* Cd<sub>7</sub>SeTe<sub>6</sub> (R-3m): PET-OMAD-S (machine-learned potential) atomic volume 26.3 Å³/atom
* InGaSTe (Fmmm), at 2 GPa: r2SCAN meta-GGA (remark: doubtful: the k-mesh, or the interpolation on it, may be too coarse) atomic volume 26.0 Å³/atom
* defect chalcopyrite HgIn<sub>2</sub>Se<sub>4</sub>: DFT (PBE) atomic volume 30.5 Å³/atom [experiment: volume 28.00 Å³/atom (diffraction)]
* indium gallium arsenide InGa<sub>2</sub>As<sub>3</sub> (P3m1): vdW-DF-C09 atomic volume 25.2 Å³/atom
* L10 CoPt (P4/mmm): PET-OMat-S (machine-learned potential) atomic volume 13.4 Å³/atom [experiment: volume 13.34 Å³/atom (diffraction)]
* ordered Mg<sub>0.75</sub>Cd<sub>0.25</sub>Se (P-43m): DFT (PBE) atomic volume 27.6 Å³/atom
* ordered W<sub>0.75</sub>Mo<sub>0.25</sub>S<sub>2</sub> (Imm2), biaxially strained by -0.8% in the (010) plane: PBE+D3(BJ) atomic volume 17.1 Å³/atom
* K<sub>6</sub>Si<sub>2</sub>O<sub>7</sub> (P2<sub>1</sub>/c), [010] axis strained uniaxially by +2.4%: DFT (PBEsol) atomic volume 17.0 Å³/atom [experiment: unstrained K6Si2O7 (P21/c): volume 17.05 Å³/atom (diffraction)]